Calculated properties

## Zr4RuRh (P4/mmm)
r²SCAN+rVV10 results
cell volume per atom: 19 Å³/atom

## Mg3ScNi4 (P4/mmm), (110) surface, 10.9 Å film
DFT (PBEsol) results
near-Fermi-level density of states (DOS, window half-width ≈ 0.2 eV): 0.520 states/eV per atom

## In7P2Sb5 (P1), Te_Sb (site 5 of 5), substitution level 1/10
DFT-LDA results
remark: doubtful: it includes the strain energy of another functional's geometry
energy of substitution: 0.0 eV

## AuCuIn, (001) film, ≈14-Å-thick layer with the outermost In substituted by Sn, indices in the ordered crystal's lattice basis
HSE06 hybrid DFT results
remark: doubtful
near-Fermi-level density of states (DOS, window half-width ≈ 0.2 eV): 0.316 states/eV per atom

## BaAg2In2(100) (P4/nmm), film thickness 4.8 Å
r²SCAN+SOC results
near-Fermi-level density of states (DOS, window half-width ≈ 0.2 eV): 0.612 states/eV per atom

## TaNiTe2 (Pmna)
rVV10 results
near-Fermi-level density of states (DOS, window half-width ≈ 0.4 eV): 0.485 states/eV per atom

## trirutile NiTa2O6
HSE06 hybrid DFT results
calculated maximum gap around the Fermi energy: 4.289 eV
calculated energy of the lowest unoccupied state relative to the highest occupied state: 4.289 eV
largest local magnetic moment (spin contribution): 1.755 μ_B
expt.: ordered moment 1.6 μB (for Ni, 1.5 K, neutron powder diffraction)

## Ta2MoCrN4(11-20) (P-6m2), film thickness 5.7 Å
HSE06 hybrid DFT results
near-Fermi-level density of states (DOS, window half-width ≈ 0.2 eV): 0.211 states/eV per atom
spin polarization P close to the Fermi level: 8.25 %

## SrAl2Ge2O8 (P-3), N_O (2-fold site), substitution level 1/24
r²SCAN+D3(BJ) results
calculated maximum gap around the Fermi energy: 2.652 eV
calculated energy of the lowest unoccupied state relative to the highest occupied state: 0.000 eV

## CuHg2GaTe4 (I-42m), Ag substituting for Cu, 1 in 4
HSE06 hybrid DFT results
calculated maximum gap around the Fermi energy: 0.552 eV
calculated energy of the lowest unoccupied state relative to the highest occupied state: 0.552 eV

## Zn2In3AlO8 (R-3m)
r2SCAN meta-GGA results
unit cell dimension a: 6.201 angstrom
unit cell dimension c: 15.00 angstrom

## AgSbS (Pnma), O_S, substitution level 1/8
HSE06 hybrid DFT results
energy of substitution: -0.2 eV

## Ta4Co5(100) (I4/mmm), film thickness 4.0 Å
WC results
remark: doubtful: it includes the strain energy of another functional's geometry
surface energy: 3.6 J m-2

## ZrNi4Ga (F-43m), Zr_Ni⁰, 24-site supercell, all Δμ = 0 relative to the elemental phases
DFT (PBEsol) results
formation energy E_f: 1.3 eV

## IrCo2Al4 (R-3m), (0001) surface, 6.5 Å film
HSE12s results
calculated energy gap: 0.0 eV

## Sr3TaGa2O9 (P-3m1), neutral Sr vacancy (site 1 of 2), 30-atom cell
r²SCAN+SOC results
near-Fermi-level density of states (DOS, window half-width ≈ 0.4 eV): 0.611 states/eV per atom